Calculated properties

Q: What does r²SCAN+SOC give for A15 V3Pt (+0.75% uniaxial strain parallel to [110])?
A: The volume is 13.7 Å³ per atom.
Measurements on unstrained V3Pt (Pm-3n) find a volume of 13.95 Å³/atom (diffraction).

Task: estimate the r²SCAN result for Al6MoWCo4 (I4/mmm).
Answer: lowest Γ-point phonon frequency excluding acoustic modes (imaginary reported as negative) 115.2 cm-1

Task: estimate the SCAN result for hexagonal LiZrNO (P-6m2, hexagonal).
Answer: calculated smallest direct gap 1.940 eV

Q: What does GGA-PBEsol give for orthorhombic TaVGa2 (Amm2, orthorhombic) ((001) in-plane biaxial strain of +1.6%)?
A: The calculated E_g is 0.00 eV.

Task: estimate the GGA-PBEsol result for hexagonal RbTaSe2 (P-6m2, hexagonal).
Answer: bulk modulus B_0 65 GPa

Task: estimate the PBEsol+DMFT result for tetragonal FeN (I4/mmm, tetragonal).
Answer: largest local d moment surviving at long times in the paramagnet 1.950 Bohr magnetons, instantaneous d-shell moment (maximum over sites) 2.504 Bohr magnetons and mass enhancement m*/m 4.137

Task: estimate the GGA-PBEsol result for beta1-V2H.
Answer: heat of formation -0.20 eV per atom

Q: What does BEEF-vdW give for tetragonal Nb3Pd (P4/mmm, tetragonal) (remark: doubtful)?
A: The electronic DOS in a window of about ±0.2 eV centered on the Fermi energy is 1.059 states/eV per atom.

Task: estimate the rVV10 result for GePTe3 (R-3) (-1.5% biaxial strain in the (0001) plane).
Answer: volume 30.6 Å³ per atom

Q: What does M11-L give for B3 MgSe ((111) in-plane biaxial strain of +0.75%)?
A: The calculated smallest direct gap is 3.359 eV.
In experiments on unstrained MgSe (zinc blende, F-43m), the band gap is 4.05 eV (300 K).

Q: What does GGA-PBEsol give for NaNbSe2 (P63/mmc)?
A: The lattice parameter along the a axis is 3.517 Å, the unit-cell edge length c is 14.92 Å, the calculated density is 5.692 g/cm³ and the mean distance to the closest neighbouring atom is 2.684 Å.
Measurements on NaNbSe2 (P63/mmc) find a = 3.476, c = 15.366 Å (diffraction).

Q: What does vdW-DF2 give for HgMg3STe3 (Amm2)?
A: The calculated E_g is 0.34 eV.